Calculated properties

formula	symmetry	system	method	remark	result	experiment
In7AlP6As2	R3m, No. 160	neutral point defect V_P (site 6 of 6), 48-atom cell, from the pure elements	PBEsol	doubtful	defect formation energy 2.27 eV	-
La2Ag3InAl4	P-4m2, No. 115	-	r2SCAN+SOC	-	density of states within about 0.4 eV of the Fermi level 0.429 states/eV per atom	-
In2HfSe3	P2_1/m, No. 11	two-dimensional structure, 1 layer	rVV10	-	electron affinity 3.76 eV	-
Sr2TiO3F2 (100) surface	P4/nmm, No. 129	7.5 Å film	r2SCAN+D3(BJ)	-	electron affinity 2.20 eV	-
ZrNi2Cu (100) surface	I4/mmm, No. 139	5.7 Å film	MACE-MPA-0 (machine-learned potential)	-	surface energy 1.68 J/m2	-
Mg3HgSe2Te2	Amm2, No. 38	-	HSE06	-	energy of formation -0.97 eV/atom	-
AgCu2PS4	Pmn2_1, No. 31	point defect Sb_S (site 1 of 3), 1 in 16	vdW-DF2	doubtful: it includes the strain energy of another functional's geometry	substitution energy 1.96 eV	-
K4Au7Ge2	R-3m, No. 166	-	BLYP	-	density of states within about 0.4 eV of the Fermi level 0.235 states/eV per atom	-
ZrNi2Al5	I4/mmm, No. 139	-	PBEsol	-	density of states within about 0.2 eV of the Fermi level 0.305 states/eV per atom	-
V7Sn (100) surface	I4/mmm, No. 139	10.6 Å film	LDA	-	work function 4.90 eV	-
HfTiBi	Pnma	neutral Bi-on-Hf antisite, 24-atom cell, from the pure elements	PET-OMat-S (machine-learned potential)	-	defect formation energy 1.72 eV	-
AuAg3In2	P3m1, No. 156	point defect Mg_Ag (site 4 of 6), 1 in 24	HSE06	-	density of states within about 0.4 eV of the Fermi level 0.292 states/eV per atom	-
HgZnSeTe (010) surface	Pmn2_1, No. 31	8.7 Å film	N12-SX	-	calculated smallest direct gap 1.694 eV	-
FeCoNi3 (11-20) surface	R3m, No. 160	6.1 Å film	PBEsol	-	mean distance to the nearest neighbour 2.366 Å; distance between the film's outermost nuclei 4.910 Å; shortest distance between two atoms 2.314 Å	-
VMoS2Se2	Cm	-	rev-vdW-DF2	-	lattice constant a 5.610 Å; lattice constant b 3.239 Å; lattice constant c 12.55 Å; density 5.434 g/cm³; mean distance to the nearest neighbour 2.425 Å; mean distance from Se to its 3 nearest neighbours 2.518 Å	-
BaMgAg (100) surface	I4/mmm, No. 139	11.8 Å film	N12	-	density of states within about 0.2 eV of the Fermi level 0.772 states/eV per atom	-
CoFe2Se4 (010) surface	C2/m, No. 12	5.2 Å film	BEEF-vdW	-	net moment 0.54 μB/atom	-
LaNi2Zn5	-	(010) thin film, about 7 Å thick (on the ordered crystal's own axes), with Hg for the outermost Zn	LDA	-	work function 4.29 eV	-
Na3AsSe3	R3c, No. 161	-	r2SCAN	-	calculated widest gap near the Fermi level 1.997 eV; calculated gap between filled and empty levels 1.997 eV	-
Ca3PtZn8	R-3m, No. 166	neutral point defect V_Ca (20-fold site), 48-atom cell, from the pure elements	HSE06	doubtful: it includes the strain energy of another functional's geometry	defect formation energy 2.05 eV	-
Hf3Ti2In3 (10-10) surface	P6_3/mcm, No. 193	14.2 Å film	r2SCAN	-	density of states within about 0.2 eV of the Fermi level 1.161 states/eV per atom	-
TiW2NbSe8	P-6m2, No. 187	neutral point defect Nb_W, 36-atom cell	LDA	-	density of states within about 0.4 eV of the Fermi level 0.485 states/eV per atom	-
K2PbSn2Se4	C2/m	(010) surface, 4.2 Å film	HISS+SOC	-	ionization energy 5.24 eV	-
Pt2NiCu5	Pmmm	neutral Cu vacancy (site 4 of 4), 32-atom cell, from the pure elements	r2SCAN	-	defect formation energy 1.33 eV	-
Ca2V2O7 (calcium pyrovanadate)	C2/m, No. 12	-	PBEsol+U	-	calculated smallest direct gap 3.674 eV	Ca2V2O7 (P-1): band gap 2.67 eV (powder, UV-visible absorption edge)
V8W	I4/mmm	(101) surface, 5.7 Å film	HSEsol	-	work function 3.76 eV	-
ordered Si2Se0.5S0.5	P-1, No. 2	-	r2SCAN+rVV10	-	energy of formation -0.25 eV/atom	-
CdNb2O6 (cadmium metaniobate)	Amm2, No. 38	-	DD-RSH-CAM	-	calculated band gap 6.75 eV	-
akimotoite (MgSiO3)	R-3	W substituting for Si, 1 in 8	PBEsol	doubtful: differences from other cells or methods may come from unequal k-meshes, smearings or other settings	largest spin moment on one atom 0.993 μB	-
SrAg2Te2	C2/c, No. 15	-	r2SCAN+D3(BJ)-ATM	-	volume 30.5 Å³/atom	-
Sc4PtIn3 (110) surface	P4/mmm, No. 123	9.1 Å film	BEEF-vdW	-	work function 3.89 eV	-
Ni2CuS6	C2/m, No. 12	-	LDA	-	density of states within about 0.4 eV of the Fermi level 0.536 states/eV per atom	-